{"formula": "GaYTeO6", "sg": "P-31c, No. 163", "xc": "r²SCAN", "cell volume per atom [Å^3/atom]": 12.2}
{"formula": "fcc yttrium", "case": "ISPIN = 1", "xc": "r²SCAN", "cell volume per atom [Å^3/atom]": 33.2, "observed": "Y (P63/mmc): volume = 33.01 Å³/atom (diffraction)"}
{"formula": "zirconium tantalum sulfide (ZrTaS4)", "sg": "P2/m, No. 10", "xc": "rev-vdW-DF2", "cell volume per atom [Å^3/atom]": 20.6}
{"formula": "TaN8S16As7F48", "sg": "C2/m, No. 12", "xc": "rev-vdW-DF2", "cell volume per atom [Å^3/atom]": 16.1}
{"formula": "WAs2 (tungsten diarsenide)", "sg": "C2/m, No. 12", "xc": "r²SCAN", "cell volume per atom [Å^3/atom]": 17.0}
{"formula": "RuCu8Ag16P7Se32", "sg": "P1, No. 1", "xc": "r²SCAN", "cell volume per atom [Å^3/atom]": 22.9}
{"formula": "Ga6Sr4O12Te", "sg": "I-43m, No. 217", "xc": "r²SCAN", "cell volume per atom [Å^3/atom]": 19.3}
{"formula": "MgGe4V2O12", "sg": "P1, No. 1", "xc": "r²SCAN+U", "cell volume per atom [Å^3/atom]": 12.0}